rVV10 run on C6H16Cu2N2O12 (P-1, no. 2) (remark: without LO-TO splitting) finished: highest optical phonon frequency at Γ = 3411 1/cm
SevenNet-0 (machine-learned potential) run on Co2AgRu4 (Imm2) (remark: doubtful: it relaxed to a cell whose proportions differ from the given one's by over 8%) finished: lowest optical phonon frequency at Γ (imaginary shown as negative) = -72.47 1/cm
PBEsol run on TiOsFeAl (F-43m, no. 216), (001) in-plane biaxial strain of +3.6% finished: ρ_calc = 9.780 g/cm³, mean nearest-neighbour distance = 2.608 angstrom, smallest first-neighbour distance of osmium = 2.608 angstrom, longest center-to-vertex distance in the Os coordination polyhedron = 2.608 angstrom, ε⊥ (normal to the (001) plane) = -3.054 %
AM05 run on face-centered cubic metallic rhodium, (110) in-plane biaxial strain of +1% finished: volume = 13.6 Å³/atom [expt.: unstrained Rh (Fm-3m): volume = 13.75 Å³/atom (diffraction)]